germanium (Ge) | DFT (PBEsol) | arithmetic mean of the Voigt and Reuss shear moduli: 45.83 GPa | Young's modulus E in the Hill approximation: 112.0 GPa | elastic stiffness coefficient c11: 112.7 GPa | elastic stiffness coefficient c12: 44.46 GPa | elastic stiffness coefficient c44: 55.84 GPa | ν (Hill average): 0.222 [measured: shear modulus 56.46 GPa, Young's modulus 130.3 GPa (cubic, 298 K), C11 129 GPa (single crystal, 300 K), C12 48 GPa (diamond), C44 66.66 GPa (single crystal, 298 K), Poisson's ratio 0.28]
NiAl3 (R-3m), -0.75% uniaxial strain along [0001] | WC | calculated band gap Eg: 0.00 eV [measured: unstrained NiAl3 (Pnma): band gap 0 eV (metallic, no gap)]
ordered Ga0.5Al0.5As (P-3m1) | MACE-MPA-0 (machine-learned potential) (remark: without LO-TO splitting) | maximum zone-center phonon frequency (no LO-TO splitting): 221 cm-1
SrSi6N8 (Imm2), uniaxial strain ε = -1.5% along [001] | DFT (PBEsol) (remark: doubtful) | hole conductivity effective mass (directional harmonic mean): 1.615 m_0
AlScYN3 (P3m1) | AM05 (remark: doubtful: the gap is so narrow that the bands may be inverted) | conduction-band effective mass: 0.26 m_0
cubic spinel cobalt ferrite | HSE06 hybrid DFT | total magnetic moment per atom: 1.86 μB/atom [measured: saturation moment per atom 0.529 μB (spinel)]
Sr2TiN2Cl2 (I4/mmm) | DFT (PBE) | ΔEf: -1.70 eV per atom
LiGaO2 (P4/mmm), -1.6% uniaxial strain along [001] | SevenNet-l3i5+D3(BJ) (machine-learned potential) (remark: without LO-TO splitting) | maximum zone-center phonon frequency (no LO-TO splitting): 693 cm-1
SnSi3 (R3) | DFT (PBE) | D_calc: 3.542 g/cm3 | average distance from each atom to its closest neighbor: 2.430 Å | a-axis length: 7.020 Å | cell parameter along the c axis: 20.06 Å | average Sn-site bond length (4 nearest neighbors): 2.632 Å
Co2Mn2N (Cmmm) | DFT (PBE) | calculated band gap Eg: 0.00 eV
Al2GaN3 (P3m1), +1.5% [11-20]/[1-100] shear strain | HSE06@PBE | calculated band gap Eg: 4.27 eV [measured: Al2GaN3 (alloy, P63mc): band gap 4.87 eV (film, optical transmittance and reflectance)]
In3PAs2 (P3m1) | DFT (PBEsol) | volume per atom: 27.3 Å³ per atom
MoNb2ZrN4 (P3m1), with the lattice vectors of ZrW2MoN4 | rSCAN | near-Fermi-level density of states (DOS, window half-width ≈ 0.2 eV): 0.275 states/eV per atom
ordered GaP0.5As0.5 (P3m1) | DFT-LDA | Debye temperature ΘD from the average sound velocity: 384.6 K
ZnMg2O3 (Immm) | DFT (PBE) | a-axis length: 3.029 Å | b lattice parameter: 4.275 Å | cell parameter along the c axis: 9.073 Å | D_calc: 4.580 g/cm3 | average distance from each atom to its closest neighbor: 2.122 Å | shortest O–neighbor distance in the first coordination shell: 2.115 Å
ordered Li3OCl0.5Br0.5 (P4/mmm), (001) biaxial strain, ε = -1% | DFT-LDA (remark: doubtful) | hole conductivity effective mass (directional harmonic mean): 1.052 m_0
Pd4Pt (R-3m) | rev-vdW-DF2 | near-Fermi-level density of states (DOS, window half-width ≈ 0.2 eV): 1.985 states/eV per atom
In4AuNi6Pd (Pmm2), (001) biaxial strain, ε = +1.6% | SevenNet-0 (machine-learned potential) | total energy per atom referenced to zero strain: 3.414 meV per atom | mean in-plane normal stress in the tension-positive convention: 2.063 GPa
ZrSe2 (P-3m1) | optB88-vdW | K0: 33 GPa
AlInYN3 (P3m1), biaxially strained by -3% in the (0001) plane, cell otherwise fixed | WC | conduction-band effective mass: 0.43 m_0
cubic germanium monotelluride | r²SCAN+rVV10 | ΔEf: -0.02 eV per atom [measured: GeTe (R3m): formation enthalpy -7.8 kcal/mol (298 K)]
PbSrAsI (Pmm2) | PBE+D3(BJ) | volume per atom: 45.2 Å³ per atom
AlInNSb (P3m1) | DFT (PBEsol) (remark: doubtful: it includes the strain energy of another functional's geometry) | ΔEf: 0.00 eV per atom
CuLuPI (P3m1) | DFT (PBEsol) | conduction-band effective mass: 0.44 m_0